DFT results

Ga5PAs2Sb2 (11-20) (R3m, no. 160), t_film = 6.2 Å
functional: HSE03
electron affinity: 4.59 eV

TiGe2O6 (001) (C2, no. 5), t_film = 11.6 Å
functional: PBEsol
remark: doubtful: the cells may differ in a second way, such as a distortion that only some of them made, so their differences needn't come from the stated change
electron affinity: 4.92 eV

Ga4AlP5 (11-20) (R3m, no. 160), t_film = 7.7 Å
functional: r2SCAN
electron affinity: 4.14 eV

3R-MoTe2 (R3m), sheet, 1 layer
functional: r2SCAN+rVV10
electron affinity: 3.90 eV
measured: MoTe2 (P63/mmc): electron affinity = 4.14 eV (film, 5.6 nm, UPS valence edge combined with the Tauc gap)

W2Se3Te (C2/m, no. 12), 2D slab, 2L
functional: PBE+D3(BJ)
electron affinity: 3.98 eV

CuZnO2, (110) film, about 8 Å thick ({110} on the underlying tetragonal axes), with Mg for the outermost Cu
functional: HSE03
electron affinity: 2.97 eV

CdZnSSe (11-20) (P3m1, no. 156), t_film = 6.1 Å
functional: PBEsol
electron affinity: 4.00 eV

Al2TeSe, 2D slab
functional: PBE
remark: doubtful
electron affinity: 3.64 eV

In2NAs (11-20) (R3m, no. 160), t_film = 5.8 Å
functional: r2SCAN
electron affinity: 4.57 eV

α-cristobalite SiO2 (001) (P41212, no. 92), t_film = 7.0 Å
functional: LDA
electron affinity: 4.09 eV
measured: SiO2 (phase not stated): electron affinity = 0.9 eV

diamond (C), (110) surface, H-capped slab of thickness 8.8 Å
functional: r2SCAN
electron affinity: 0.61 eV

SnSi3C4 (11-20) (P3m1, no. 156), t_film = 8.0 Å
functional: HSE06@PBE
electron affinity: 4.43 eV

YLuSe2F2 (11-20) (R-3m, no. 166), t_film = 8.1 Å
functional: PBEsol
electron affinity: 3.10 eV

Mg2AsCl (R3m), (11-20) surface, 8.7 Å film
functional: PBEsol
electron affinity: 4.42 eV

Li3Al2GaO6 (P31m), (10-10) surface, 9.3 Å film
functional: PW91
electron affinity: 3.98 eV

δ-ZnCl2 (010), t_film = 11.7 Å
functional: PBEsol
electron affinity: 3.95 eV

AlBN2 (11-20) (R3m, no. 160), t_film = 7.2 Å
functional: r2SCAN
electron affinity: 2.71 eV

Ge2Sb4SeTe7 (Cm), sheet, 1 layer
functional: LDA
remark: doubtful
electron affinity: 4.98 eV

Ta2O5 (Cmmm), (010) surface, 6.5 Å film
functional: PBEsol
electron affinity: 3.79 eV
measured: Ta2O5 (phase not stated): electron affinity = 3.3 eV

HfZrN2I2 (R3m, no. 160), 2D slab, layer number N = 1
functional: HSEsol
remark: doubtful
electron affinity: 4.01 eV

Si2GeN4 (P21/m), (010) surface, 7.4 Å film
functional: PBE
electron affinity: 4.67 eV

ilmenite NaSbO3 (11-20) (R-3, no. 148), t_film = 10.7 Å
functional: r2SCAN
electron affinity: 4.64 eV

NaLi2H3 (10-10) (P-3m1, no. 164), t_film = 7.9 Å
functional: PBEsol
electron affinity: 1.39 eV

vacancy-ordered double perovskite Cs2HfCl6 (111), t_film = 11.9 Å
functional: PBEsol
electron affinity: 2.59 eV

Ge4Te3Se, 2D slab
functional: LAK
electron affinity: 3.29 eV

HfZrO4 (001) (P21, no. 4), t_film = 5.2 Å
functional: PBEsol
electron affinity: 1.52 eV

WMoS3Se (Pm, no. 6), 2D slab, layer number N = 1
functional: HSEsol
remark: doubtful
electron affinity: 4.05 eV

Cu2O (Pn-3m), (111) surface, 7.2 Å film
functional: LDA
electron affinity: 4.47 eV
measured: Cu2O (cuprite, Pn-3m): electron affinity = 3.3 eV (approximate)

CdZnSe2 (11-20) (P3m1, no. 156), t_film = 6.1 Å
functional: HSE06@PBE
electron affinity: 3.50 eV

SnGe2Se2Te (11-20) (P3m1, no. 156), t_film = 8.3 Å
functional: PBE
electron affinity: 4.05 eV

wurtzite BP (P63mc), (10-10) surface, 8.3 Å film
functional: PBE+D3(BJ)
electron affinity: 4.44 eV

Ga2NP (11-20) (R3m, no. 160), t_film = 5.3 Å
functional: optB88-vdW
electron affinity: 4.81 eV